1. Ga4AlPSb4 (space group R3m, #160): HISS (remark: doubtful) computed smallest direct gap 0.231 eV
2. CS2 (space group R-3c, #167), at 4 GPa: MN12-L computed smallest direct gap 2.647 eV
3. ScInN2 (space group Cmmm, #65): HSE06 computed smallest direct gap 2.578 eV
4. rock-salt BaO (space group Fm-3m, #225), -2.4% biaxial strain in the (001) plane: HSE06 computed smallest direct gap 3.052 eV [expt.: unstrained BaO (NaCl type, Fm-3m): smallest direct gap 3.98 eV (single crystal, 2 K, direct gap at X point)]
5. GaAl2As2Sb (space group Imm2, #44), +3.6% biaxial strain in the (010) plane, other dimensions held: PBEsol+D3(BJ) computed smallest direct gap 0.703 eV
6. MgZnTe2 (space group I-42d, #122), +0.5% biaxial strain in the (110) plane: PBEsol computed smallest direct gap 1.726 eV
7. Al4NP2As (space group Cm), on the lattice of Ga4NP2As: HSE06 computed smallest direct gap 1.073 eV
8. AlB4N5 (space group I-4m2, #119), at 2.5 GPa: GFN1-xTB (tight binding) computed smallest direct gap 4.011 eV
9. Sc3YO6 (space group P3m1, #156): PBEsol computed smallest direct gap 3.950 eV
10. Ta2O5 (space group Cmmm, #65), +4.5% shear strain between [001] and [100]: r2SCAN+D3(BJ) computed smallest direct gap 3.213 eV [expt.: unstrained Ta2O5 (Amm2): band gap 4.0 eV (powder, diffuse reflectance)]
11. GaAlSSe2 (space group Cc, #9): PBEsol computed smallest direct gap 2.059 eV
12. Cu2CrS4 (space group P-42m), +2% biaxial strain in the (001) plane: r2SCAN+rVV10 computed smallest direct gap 0.610 eV
13. PbBrI (space group R-3m, #166), -2% biaxial strain in the (0001) plane: HSE06+D3 computed smallest direct gap 2.910 eV, energy relative to the unstrained cell 3.083 meV/atom, mean in-plane stress, positive in tension -0.604 GPa
14. MoCl6 (space group R-3), at 8 GPa: HSE06 computed smallest direct gap 1.302 eV
15. CdHgZn2Se4 (space group Cm, #8), +1% uniaxial strain along [100]: HSE06 computed smallest direct gap 1.262 eV, energy relative to the unstrained cell 0.472 meV/atom, uniaxial stress, positive in tension 0.584 GPa
16. As2Se3 (space group P-3m1, #164), +0.8% biaxial strain in the (0001) plane: B1WC computed smallest direct gap 1.129 eV [expt.: unstrained As2Se3 (phase not stated): smallest direct gap 2.0 eV (single crystal, 300 K, optical absorption)]